r2SCAN gives BaPbGa4O8 in Pm a ΔEf of -2.17 eV per atom. rVV10 gives C6 Fe1 P6 Si2 in P3̄1m, #162 a lowest ω_opt(Γ) (< 0 if imaginary) of 33.40 1/cm. PBEsol predicts that Nb1 Ru7 in Fm3̄m, #225 has a V/N of 13.8 Å³ per atom. MACE-MPA-0 (machine-learned potential) predicts that Mg1 Pb3 Se4 in I4/mmm, #139 has a lowest ω_opt(Γ) (< 0 if imaginary) of -102.3 1/cm. r²SCAN+SOC predicts that Ir2 Mg2 Nb1 Ti1 Zn2 in P4̄m2, #115 has an electronic density of states near the Fermi level (within about 0.2 eV) of 0.593 states/eV per atom. MACE-MPA-0 (machine-learned potential) predicts that Ni1 Pt1 W6 in P4/mmm, #123 has an incompressibility of 292 GPa. Measurements on NaScTe2 (R-3m) find a band gap of 1.2 eV (powder, optical absorption). HSE06 predicts that NaScTe2 in P63/mmc has a theoretical VBM–CBM gap of 1.38 eV. LDA predicts that Ge1 Ni9 Sb2 in P4/mmm, #123 (-3% uniaxial strain along [001], other dimensions held) has an electronic density of states near the Fermi level (within about 0.4 eV) of 0.655 states/eV per atom. PBEsol predicts that Ni1 Pt2 Si3 Ti3 in P3m1, #156 (-2% uniaxial strain along [11-20]) has a V/N of 15.6 Å³ per atom. PET-OMAD-S+D3(BJ) (machine-learned potential) predicts that Nb1 Rb3 Se3 Te1 in Cmc2₁, #36 (Cm order with 40% unlike pairs) has a V/N of 33.8 Å³ per atom. OFR2 predicts that NiPt3Te4 in Fmmm (+3% biaxial strain in the (001) plane) has an electronic density of states near the Fermi level (within about 0.2 eV) of 0.156 states/eV per atom. PBEsol+SOC gives Mg1 O5 V2 in Cmcm, #63 (+2.4% uniaxial strain along [001]) a net magnetic moment μ of 0.25 μB/atom.